Simulation summary

## Mg₂SSe [#115], (001)-plane biaxial strain: +1%
r2SCAN+rVV10 results
energy difference ΔE with respect to the unstrained lattice: 0.709 meV per atom
average in-plane stress (σxx + σyy)/2 (tensile > 0): 0.464 GPa

## Mo₃ReTe₈ [#25]
PET-MAD-S 1.6 (machine-learned potential) results
remark: doubtful: it includes the strain energy of another functional's geometry
E_f: -0.20 eV/atom

## wurtzite ZnO [P63mc], +2% uniaxial strain along [0001], other dimensions held
PBE results
nearest-neighbor distance averaged over all atoms: 2.015 Å
minimum distance from Zn to its nearest neighbors: 2.015 Å
distance from Zn to its farthest first-shell neighbor: 2.028 Å

## PbZnTe₂ [#166]
PBEsol results
V/N: 27.6 Å³/atom

## B1 lanthanum monosulfide
MS2 results
density of electronic states g(E) within roughly 0.2 eV on either side of the Fermi level: 0.532 states/eV per atom
⟨vF⟩: 7.506 10⁵ m/s

## Li₇BiO₆ [#146], keeping the Li₇TaO₆ lattice
HSE06 results
calculated Eg (direct): 4.136 eV

## PbAl₂HfO₆ [#123]
r2SCAN+rVV10 results
lowest zone-center optical phonon frequency (negative if imaginary): -216.0 cm-1

## AgPd₆AuSn₄ [#164]
PET-MAD-S 1.6 (machine-learned potential) results
compression modulus: 117 GPa

## CdI2-type ferrous bromide
LDA results
density of electronic states g(E) within roughly 0.2 eV on either side of the Fermi level: 1.010 states/eV per atom
⟨vF⟩: 1.094 10⁵ m/s
spin polarization near the Fermi level: -100 %
largest single-site spin moment (m_max): 3.336 Bohr magnetons
lab value: ordered moment 3.9 μB (for Fe)

## SrPbCd4O6 [Cmmm]
PBE results
V/N: 17.1 Å³/atom

## marcasite-type nickel diantimonide, (001)-plane biaxial strain: -1.2%
PBE results
V/N: 21.3 Å³/atom
lab value: unstrained NiSb2 (Pnnm): volume 20.95 Å³/atom (diffraction)

## CaCl2-type vanadium dioxide
PBEsol results
density of electronic states g(E) within roughly 0.4 eV on either side of the Fermi level: 0.557 states/eV per atom
spin polarization near the Fermi level: 78.12 %
largest single-site spin moment (m_max): 1.016 Bohr magnetons

## Sr₂RuNbO₆ [#87], (001)-plane biaxial strain: +1.5%
PBEsol results
density of electronic states g(E) within roughly 0.2 eV on either side of the Fermi level: 0.336 states/eV per atom
spin polarization near the Fermi level: -69.00 %
largest single-site spin moment (m_max): 0.747 Bohr magnetons
energy difference ΔE with respect to the unstrained lattice: 5.275 meV per atom
average in-plane stress (σxx + σyy)/2 (tensile > 0): 4.918 GPa

## ZnHfO₃ [#161], (112̄0)-plane biaxial strain: +2%
PBE results
calculated electronic band gap: 3.23 eV

## AuCu3-type YIn3 [Pm-3m]
r2SCAN results
V/N: 24.6 Å³/atom
lab value: volume 24.33 Å³/atom (diffraction)

## MgCr₆Ge₆ [#191]
PBE results
E_f: -0.03 eV/atom

## SnSi₄C₅ [#156], uniaxial strain ε = +4.5% along [112̄0]
PBEsol results
remark: without LO-TO splitting
maximum zone-center phonon frequency (no LO-TO splitting): 901 cm-1

## AsSbSeTe₂, free-standing 2D crystal
PET-OMat-S (machine-learned potential) results
lowest zone-center optical phonon frequency (negative if imaginary): 41.84 cm-1

## PZT 50/50 [#25], (001)-plane biaxial strain: +3.6%
SevenNet-l3i5 (machine-learned potential) results
energy difference ΔE with respect to the unstrained lattice: 16.88 meV per atom
average in-plane stress (σxx + σyy)/2 (tensile > 0): 5.708 GPa

## Al₃As₂Sb [#156]
r2SCAN results
harmonic average of the effective mass of holes over crystal directions: 0.300 m_0

## stannic oxide [#186]
PBE+D3(BJ) results
average electron effective mass: 0.25 m_0
lab value: SnO2 (P42/mnm): electron mass 0.3 m_e (density-of-states)

## ZrHfN₂ [#123]
PBEsol results
lowest zone-center optical phonon frequency (negative if imaginary): 177.4 cm-1

## cubic calcium titanium oxide
optB88-vdW results
calculated electronic band gap: 1.90 eV
lab value: CaTiO3 (Pnma): band gap 3.4 eV (single crystal)

## ScPb₂TaO₆ [#38], uniaxial strain ε = -0.5% along [001]
MACE-MPA-0 (machine-learned potential) results
remark: without LO-TO splitting
maximum zone-center phonon frequency (no LO-TO splitting): 708 cm-1
lab value: unstrained ScPb2TaO6 (Fm-3m): highest zone-centre phonon 823 cm⁻¹ (single crystal, Raman scattering)